{"compound": "Rb2SbCl6", "space_group": "Fm-3m", "experimental value": "a = 10.18 Å (K2PtCl6 type)", "method": "r²SCAN", "lattice parameter a [Å]": 10.21, "mass density [g/cc]": 3.154, "mean NN distance [Å]": 2.761, "minimum nearest-neighbour distance [Å]": 2.519}
{"compound": "Ge5Si7", "space_group": "P3m1", "system": "silicon-site phosphorus (site 4 of 7), site fraction 1/21", "method": "PET-OMat-S (machine-learned potential)", "ΔE_sub [eV]": 0.27}
{"compound": "Ga2NP(11-20) surface", "space_group": "R3m", "system": "5.3-Å-thick slab", "method": "vdW-DF-cx", "ionization energy [eV]": 5.08}
{"compound": "TiGe", "space_group": "P63/mmc", "system": "(0001) surface, 15.2 Å film", "method": "r²SCAN", "DOS at the Fermi level [states/eV per atom]": 0.298}
{"compound": "ordered Hg0.5Mg0.5Se0.5Te0.5", "space_group": "R3m", "method": "GGA-PBEsol", "remark": "doubtful: it includes the strain energy of another functional's geometry", "formation energy per atom [eV atom⁻¹]": -0.58}
{"compound": "BN (boron nitride)", "space_group": "P-6m2", "system": "atomically thin sheet, thickness of 3 layers", "method": "DFT-LDA", "ionization energy [eV]": 6.03}
{"compound": "MoSeTe", "space_group": "P6_3mc", "system": "atomically thin sheet, 1 layer thick", "method": "DFT-LDA", "remark": "doubtful", "EA [eV]": 4.50}
{"compound": "ordered Zn0.5Cd0.5Cl1.5Br0.5", "space_group": "P3m1", "method": "PET-MAD-S 1.6+D3(BJ) (machine-learned potential)", "cell volume per atom [Å3/atom]": 23.7}
{"compound": "MnP-type platinum silicide", "system": "neutral interstitial silicon, Pt-rich limit, 32-atom supercell", "method": "SevenNet-l3i5 (machine-learned potential)", "formation energy [eV]": 3.63}
{"compound": "TiSn2SiO8", "space_group": "P3m1", "method": "MACE-MPA-0 (machine-learned potential)", "maximum zone-centre vibrational frequency of the computational cell [cm^-1]": 1034}
{"compound": "Sn2GeSeTe2", "space_group": "P3m1", "method": "HSE06@PBE", "calculated VBM–CBM gap [eV]": 0.55}
{"compound": "EuGe2-type calcium disilicide(11-20) surface", "system": "11.6-Å-thick slab", "method": "GGA-PBEsol", "mean NN distance [Å]": 2.601, "distance between the top and bottom atomic planes of the slab [Å]": 10.12, "minimum nearest-neighbour distance [Å]": 2.350}
{"compound": "Heusler LuAu2In", "system": "indium-site magnesium, site fraction 1/8", "method": "AM05", "density of states N(E) averaged over approximately EF ± 0.4 eV [states/eV per atom]": 0.393}
{"compound": "Hf2Ti2C3N", "space_group": "R-3m", "system": "(11-20) surface, 7.9 Å film", "method": "GGA-PBEsol", "density of states N(E) averaged over approximately EF ± 0.2 eV [states/eV per atom]": 0.299}
{"compound": "Cd2STe", "space_group": "P3m1", "method": "GGA-PBE", "remark": "doubtful", "elastic modulus C44 [GPa]": 11.78, "Poisson's ratio (Hill)": 0.356, "polycrystalline P-wave velocity [km s⁻¹]": 3.434, "aggregate shear-wave velocity VS [km s⁻¹]": 1.623, "elastic Debye temperature θD [K]": 172.7}
{"compound": "ordered GaAs0.5Sb0.5", "space_group": "P3m1", "method": "r²SCAN", "cell volume per atom [Å3/atom]": 25.8}
{"compound": "PbCd4S5", "space_group": "C2/m", "system": "neutral S vacancy (next to 4 Cd and 2 Pb), 30-atom cell", "method": "GGA-PBEsol", "mean radial shift ⟨Δr⟩ of the defect's first neighbours (negative if inward) [Å]": -0.071, "maximum displacement of a host atom from its unrelaxed position [Å]": 0.308}
{"compound": "Li5NCl2(11-20) surface", "space_group": "R-3m", "system": "9.0-Å-thick slab", "method": "r2SCAN+D3(BJ)", "ionization energy [eV]": 3.54}
{"compound": "α-tin monoxide", "system": "oxygen-site hydrogen, 5% H doping, -0.75% biaxial strain in the (001) plane", "method": "PBEsol+D3(BJ)", "density of states N(E) averaged over approximately EF ± 0.4 eV [states/eV per atom]": 0.076}
{"compound": "ScInAlN3", "space_group": "P3m1", "system": "neutral missing nitrogen atom (next to 3 Al and 3 In), 24-atom supercell, referenced to the pure elements", "method": "GGA-PBEsol", "formation energy [eV]": 2.63}
{"compound": "SnS2 (tin disulfide)", "space_group": "I-42d", "system": "(110) slab, 10.8-Å-thick slab", "experimental value": "SnS2 (P-3m1): ionisation energy = 6.54 eV", "method": "PBE0@PBE", "ionization energy [eV]": 7.74}
{"compound": "MnBi2Te4", "space_group": "R-3m", "system": "atomically thin sheet, thickness of 2 layers", "method": "r²SCAN", "EA [eV]": 3.94}
{"compound": "GdFe2Ge2", "space_group": "I4/mmm", "method": "MACE-MPA-0 (machine-learned potential)", "remark": "doubtful: it relaxed to a cell whose proportions differ from the given one's by over 8%", "formation energy per atom [eV atom⁻¹]": -0.45}
{"compound": "CdAgAsO4", "space_group": "Cmcm", "method": "RPBE", "remark": "doubtful: the gap is so narrow that the bands may be inverted", "harmonic average of the effective mass of holes over crystal directions [m₀]": 1.708}
{"compound": "Li4Pt4ZnGa7", "space_group": "Immm", "system": "close pair", "method": "GGA-PBE", "remark": "doubtful", "density of states N(E) averaged over approximately EF ± 0.4 eV [states/eV per atom]": 0.247}
{"compound": "TiNbRu4Al2", "space_group": "R-3m", "system": "neutral missing aluminum atom, 32-atom simulation cell", "method": "r2SCAN+D3(BJ)", "remark": "doubtful", "density of states N(E) averaged over approximately EF ± 0.4 eV [states/eV per atom]": 0.623}
{"compound": "CaSiGe", "space_group": "R3m", "system": "germanium-site antimony, Sb doping level: 25%", "method": "DFT-LDA", "density of states N(E) averaged over approximately EF ± 0.4 eV [states/eV per atom]": 0.348}
{"compound": "Hg2ZnTe3", "space_group": "Imm2", "method": "r²SCAN", "lattice parameter a [Å]": 4.528, "unit-cell edge length b [Å]": 13.59, "unit-cell parameter c [Å]": 6.432, "mass density [g/cc]": 7.128, "mean NN distance [Å]": 2.714, "minimum nearest-neighbour distance [Å]": 2.644}
{"compound": "VTaC2(110) surface", "space_group": "P4/mmm", "system": "8.6-Å-thick slab", "method": "WC", "remark": "doubtful: it includes the strain energy of another functional's geometry", "surface formation energy [J m-2]": 1.59}
{"compound": "B1 tantalum carbide(001) surface", "system": "6.7-Å-thick slab", "experimental value": "work function = 4.3 eV ((001) face, experiment quoted from Aizawa)", "method": "GGA-PBEsol", "workfunction [eV]": 3.86}
{"compound": "SiO2 (silica)", "space_group": "R32", "system": "(10-10) slab, 9.3-Å-thick slab", "experimental value": "SiO2 (amorphous): electron affinity = 0.9 eV (300 K, approximate)", "method": "WC", "EA [eV]": 3.30}
{"compound": "CrFeCoZn(110) surface", "space_group": "F-43m", "system": "6.1-Å-thick slab", "method": "GGA-PBEsol", "net magnetization [μB/atom]": 1.48}